First-principles data

| formula | space group | functional | remark | result | measured |
|---|---|---|---|---|---|
| intermetallic BaAu3Ga2 | P6/mmm, #191 | AM05 | - | ΔHf -0.5 eV atom⁻¹ | - |
| Ge2As2Te5 | P-3m1, #164 | r²SCAN+rVV10 | - | calculated VBM–CBM gap 0.3 eV | - |
| VPt5 | Cmmm | rev-vdW-DF2 | - | calculated VBM–CBM gap 0.0 eV | - |
| intermetallic Ru3Zn | Pmmm, #47 | SevenNet-0 (machine-learned potential) | - | mean atomic volume 14 Å³ per atom | - |
| intermetallic ZrRhPdPt | Pmmm, #47 | BEEF-vdW | - | ΔHf -0.8 eV atom⁻¹ | - |
| wurtzite GaN | P63mc | WC | without LO-TO splitting | highest phonon wavenumber at q = 0 (without LO–TO splitting) 678 cm-1 | highest zone-centre phonon = 692 cm⁻¹ (300 K, inelastic x-ray scattering) |
| CaAg3Zn2 | Cmmm | HSE06 | - | ΔHf -0.2 eV atom⁻¹ | - |
| Th4N4Cl3F | Cm, #8 | r²SCAN+SOC | doubtful: it includes the strain energy of another functional's geometry | energy of mixing ΔE_mix (reference states: ThNF and ThNCl, both in space group R-3m) 22.18 meV atom⁻¹ | - |
| InGa5P6 | R3 | PBEsol | - | hole effective mass mh* harmonically averaged over directions 0.242 mₑ; arithmetic mean of the Voigt and Reuss shear moduli 47.69 GPa; E_Hill 119.5 GPa; elastic stiffness c11 150.3 GPa; elastic stiffness c12 52.93 GPa | - |
| intermetallic Be2Zr | P6/mmm, #191 | PBEsol | - | calculated VBM–CBM gap 0.0 eV | - |
| potassium gold bromide (KAuBr2) | P63/mmc, #194 | PBEsol | - | arithmetic mean of the Voigt and Reuss shear moduli 1.24 GPa; E_Hill 3.56 GPa; elastic stiffness c11 9.89 GPa; elastic stiffness c12 6.48 GPa; elastic stiffness c13 8.98 GPa | - |
| InGaB2P4 | Amm2, #38 | PBEsol | without LO-TO splitting | highest phonon wavenumber at q = 0 (without LO–TO splitting) 659 cm-1 | - |